Computed values

C2 Mo1 N3 Ti4 [No. 160]
functional: PET-MAD-S 1.6 (machine-learned potential)
bulk modulus K: 258 GPa

Si1 Sn1 [No. 187]
functional: DFT (PBE)
bulk modulus K: 55 GPa

Cr1 Mo1 N3 W1 [No. 155]
functional: SevenNet-l3i5 (machine-learned potential)
bulk modulus K: 314 GPa

Al1 Ga1 In1 Sb3 [No. 156]
functional: DFT (PBE)
bulk modulus K: 43 GPa

kappa-Fe$_{3}$AlC [No. 221]
functional: DFT (PBEsol)
remark: doubtful
bulk modulus K: 170 GPa

Mg1 S1 Te5 Zn5 [No. 156], on the lattice of CdZn5STe5
functional: DFT (PBEsol)
bulk modulus K: 48 GPa

Ge3 N8 Si3 [No. 146]
functional: MACE-MPA-0+D3(BJ) (machine-learned potential)
bulk modulus K: 224 GPa

Al (aluminium)
functional: DFT (PBEsol)
bulk modulus K: 83 GPa
observed: bulk modulus 75 GPa (adiabatic)

Cd3 S1 Se1 Te1 [No. 156]
functional: DFT (r2SCAN)
bulk modulus K: 50 GPa

Ge3 Pd5 Ru1 [No. 38]
functional: PET-OMat-S (machine-learned potential)
bulk modulus K: 155 GPa

Au5 In3 S4 [No. 12]
functional: MACE-MPA-0 (machine-learned potential)
remark: doubtful: it relaxed to a cell whose proportions differ from the given one's by over 8%
bulk modulus K: 27 GPa

InGa5P3As3 [P3m1]
functional: DFT (PBE)
bulk modulus K: 65 GPa

Al8 As2 P5 Sb1 [No. 160]
functional: PET-OMat-S (machine-learned potential)
bulk modulus K: 72 GPa

Ca2 Ge3 H2 Zn1 [No. 6]
functional: PET-OMat-S (machine-learned potential)
bulk modulus K: 46 GPa

ZnTiO$_{3}$ (zinc metatitanate) [No. 167]
functional: SevenNet-0 (machine-learned potential)
bulk modulus K: 201 GPa

Ge1 Si7 [No. 6]
functional: DFT (r2SCAN)
bulk modulus K: 94 GPa

B2 nickel monoaluminide [No. 221]
functional: EAM (force field)
bulk modulus K: 100 GPa
observed: bulk modulus 158 GPa

CsCl-type ScPt
functional: DFT (r2SCAN)
bulk modulus K: 149 GPa

MgO (magnesium monoxide)
functional: PW91
bulk modulus K: 139 GPa
observed: bulk modulus 162.2 GPa (298 K, isothermal)

Cd (elemental cadmium) [No. 139]
functional: DFT (r2SCAN)
bulk modulus K: 52 GPa
observed: Cd (hcp, P63/mmc): bulk modulus 46.7 GPa

Li1 O2 P1 [No. 166]
functional: DFT (PBE)
bulk modulus K: 108 GPa

Ge1 Ni3 Pt3 Si2 [No. 174]
functional: PET-OMat-S (machine-learned potential)
bulk modulus K: 191 GPa

O2 Pb1 Se1 Ti1 [No. 123]
functional: MACE-MPA-0+D3(BJ) (machine-learned potential)
bulk modulus K: 108 GPa

Cl1 F1 K2 [No. 123]
functional: DFT (PBE)
bulk modulus K: 20 GPa

ZrSiSe (zirconium silicon selenide) [No. 129]
functional: DFT (PBEsol)
bulk modulus K: 119 GPa
observed: bulk modulus 80 GPa (tetragonal P4/nmm, 298 K, Birch-Murnaghan fit, B0' = 16, high-pressure synchrotron XRD)

Zr2AlN [P63/mmc]
functional: DFT (PBEsol)
bulk modulus K: 152 GPa

Pd (palladium)
functional: DFT (LDA)
bulk modulus K: 228 GPa
observed: bulk modulus 180.8 GPa (fcc)

K6Cl5Br [Cmmm]
functional: PET-OMAD-S (machine-learned potential)
bulk modulus K: 21 GPa

Cd1 Cs1 Sb1 [No. 129]
functional: vdW-DF-cx
bulk modulus K: 21 GPa

Al6 In1 N7 [No. 166]
functional: PET-OMat-S (machine-learned potential)
bulk modulus K: 246 GPa

Hf1 Nb2 O8 Zr1 [No. 21]
functional: MACE-MPA-0 (machine-learned potential)
bulk modulus K: 136 GPa

Ag3 Ni1 [No. 123]
functional: EAM (force field)
bulk modulus K: 111 GPa